Simulation summary

r²SCAN predicts that Rb2MnCl6 (space group Fm-3m) (spins parallel) has a largest on-site spin moment of 3.071 μ_B.
HSE06+D3(BJ) gives monoclinic V2Hf2S5Se3 (space group Pm) a largest on-site spin moment of 1.575 μ_B.
As measured, MnGeO3 (orthopyroxene (enstatite type), Pbca) has an ordered moment of 4.27 μB (for Mn, 1.1 K, second Mn sublattice, neutron diffraction). r²SCAN+rVV10 predicts that rhombohedral manganese metagermanate (MnGeO3) (space group R32) (remark: not the ground state) has a largest on-site spin moment of 4.258 μ_B.
HSE06 predicts that orthorhombic IrIn2BiO8 (space group Cmmm) (+1.6% (001) biaxial strain, out-of-plane dimension fixed) has a largest on-site spin moment of 1.215 μ_B.
Measurements on Sr2NiWO6 (I4/m) find an ordered moment of 1.9 μB (for Ni, give or take 0.2, at 1.5 K, by neutron diffraction, on a powder). HSEsol predicts that double perovskite strontium nickel tungstate (space group I4/m) (uniaxial ε_[001] = +2%, ε⊥ = 0) has a largest on-site spin moment of 1.733 μ_B.
HSE06 gives monoclinic Au2Co2TeO6 (space group C2/m) (+4.5% (010) biaxial strain, out-of-plane dimension fixed) a largest on-site spin moment of 2.728 μ_B.
HSE03 gives trigonal Cd2NiO3 (space group P-3m1) a largest on-site spin moment of 1.702 μ_B.
HSE06 predicts that orthorhombic KU2S6 (space group Immm) has a largest on-site spin moment of 1.802 μ_B.
BLYP+U gives rhombohedral MnAl2TiO6 (space group R3) (remark: not the ground state) a largest on-site spin moment of 4.619 μ_B.
HSE06 gives rhombohedral KIn2TiCl6 (space group R3) a largest on-site spin moment of 0.934 μ_B.
HSE06 gives tetragonal CaNiO2 (space group P4/mmm) a largest on-site spin moment of 0.001 μ_B.
HSE06 gives Cs2VCl5Br (space group I4mm) a largest on-site spin moment of 1.182 μ_B.
LAK gives trigonal BaMoPO6 (space group P312) a largest on-site spin moment of 0.859 μ_B.
HSE06 predicts that RbNaLiNiO2 (space group I-4m2) has a largest on-site spin moment of 0.809 μ_B.
Experimentally, FePd3 (Cu3Au type, Pm-3m) has an ordered moment of 2.86 μB (for Fe). r²SCAN gives orthorhombic FePd3 (space group Pmmn) (parallel (FM) spin order) a largest on-site spin moment of 3.497 μ_B.
rSCAN gives tetragonal K2FeFCl4 (space group P4/mmm) (remark: not the ground state) a largest on-site spin moment of 4.065 μ_B.
GGA-PBEsol predicts that monoclinic CaTiBr5 (space group C2/c) has a largest on-site spin moment of 0.865 μ_B.
HSE06 gives rhombohedral SrCr4Se8 (space group R-3m) (FM state) a largest on-site spin moment of 3.132 μ_B.
PBE+U gives rhombohedral Co5NiO8 (space group R3m) a largest on-site spin moment of 2.650 μ_B.
LDA gives monoclinic H4CrO2Cl2 (space group C2/m) (parallel (FM) spin order) a largest on-site spin moment of 3.663 μ_B.
HSE06 gives tetragonal U2O2Te (space group I4/mmm) a largest on-site spin moment of 2.112 μ_B.
HSE06 gives rhombohedral CoZrO3 (space group R-3) a largest on-site spin moment of 2.704 μ_B.
HSE06 gives tetragonal Rb3NiO2 (space group P42/mnm) (+2.25% uniaxial strain parallel to [110]) a largest on-site spin moment of 0.949 μ_B.
GGA-PBEsol predicts that rhombohedral VCrO2 (space group R-3m) (parallel (FM) spin order) has a largest on-site spin moment of 2.472 μ_B, an average DOS within approximately ±0.4 eV of the Fermi level of 0.839 states/eV per atom and a spin polarization around the Fermi energy of 18.96 %.